DFT results

MACE-MPA-0 (machine-learned potential) predicts that MgCuZnO3 (P3m1) (on the lattice of MgCdZnO3) has a bulk modulus K of 66 GPa.

MACE-MPA-0 (machine-learned potential) predicts that Ge$_{7}$Se$_{6}$Te (#12) has a bulk modulus K of 61 GPa.

SevenNet-l3i5 (machine-learned potential) predicts that ordered AlSb$_{0.8}$As$_{0.2}$ (#160) has a bulk modulus K of 51 GPa.

PET-OMAD-S (machine-learned potential) predicts that TlGaBi$_{2}$ (#123) has a bulk modulus K of 45 GPa.

PBE gives CsTlI3 (Pm-3m) a bulk modulus K of 13 GPa.

PBE gives Mg$_{2}$ZrTiS$_{6}$ (#146) a bulk modulus K of 72 GPa.

PBEsol predicts that δ-niobium nitride has a bulk modulus K of 333 GPa. As measured, it has a bulk modulus of 319 GPa (on a polycrystal).

PET-OMat-S (machine-learned potential) gives PtPdNi$_{2}$ (#160) a bulk modulus K of 198 GPa.